Simulation summary

Compound  Symmetry  Case  Theory  Result  experimental value
BN  P-6m2  -4.5% uniaxial strain along [1-100]  LDA  lowest zone-center optical phonon frequency (negative if imaginary) 46.29 1/cm  -
YHfZr2  Cmmm  -  OFR2  calculated energy gap 0.0 eV  -
GaAl2BN4  I-4  at 2 GPa  M05  calculated energy gap 5.2 eV  -
Al2SSe2  Imm2  -  r2SCAN0  calculated energy gap 4.2 eV  -
BeZnCd4Se6  Cm  -  r2SCAN  cell volume per atom 25 A^3/atom  -
ZrSn3S6Te2  P3m1  -  r2SCAN+D3(BJ)  electronic density of states near the Fermi level (within about 0.4 eV) 0.184 states/eV per atom  -
HfCo2B2  I4/mmm  -  r2SCAN  cell volume per atom 10 A^3/atom  -
Ag3AuO2  R-3m  -  MACE-MPA-0 (machine-learned potential)  E_form -0.2 eV per atom  -
TiSi3C4  Amm2  +1.5% uniaxial strain along [010]  PBEsol+DMFT  maximum dynamically screened moment of a d shell in the paramagnetic state 0.024 Bohr magnetons; largest unscreened (instantaneous) d-shell local moment 1.435 Bohr magnetons  -
CeScSi  I4/mmm  -2% biaxial strain in the (001) plane  PBEsol  electronic density of states near the Fermi level (within about 0.2 eV) 2.958 states/eV per atom; spin polarization near the Fermi level 45.40 %; highest spin moment of any atom 0.595 Bohr magnetons; energy relative to the unstrained structure 6.676 meV atom⁻¹; average in-plane stress (tensile positive) -2.580 GPa  unstrained CeScSi (P-1): ordered moment = 1.51 μB (for Ce, 1.5 K, neutron powder diffraction)
GaAl2N3  Imm2  at 5 GPa  r2SCAN  lowest zone-center optical phonon frequency (negative if imaginary) 220.8 1/cm; average electronic part of the relative permittivity 4.558; direction-averaged n(0) 2.135  GaAl2N3 (alloy, P63mc): refractive index = 2.174 (film, in the basal plane, prism coupling at 632.8 nm)
Al2TaC3  P-3m1  -  rev-vdW-DF2  cell volume per atom 10 A^3/atom  -